germanium dioxide (No. 155) was studied in PET-OMat-S (machine-learned potential), where its cell volume per atom equals 19.4 Å³ per atom. Measurements on GeO2 (P42/mnm) find a volume of 9.20 Å³/atom (diffraction).
Pb7S2Se5 (C2/m) was studied in DFT-PBE, where its cell volume per atom equals 29.7 Å³ per atom.
KInSe2 (I-42d) (+1% biaxial strain in the (001) plane) was studied in PET-OMat-S (machine-learned potential), where its cell volume per atom equals 34.6 Å³ per atom. In experiments on unstrained KInSe2 (C2/c), the volume is 31.17 Å³/atom (diffraction).
Within DFT-PBEsol, SnSiO4 (No. 3) (-0.75% uniaxial strain along [010]) is found to have a cell volume per atom of 14.8 Å³ per atom.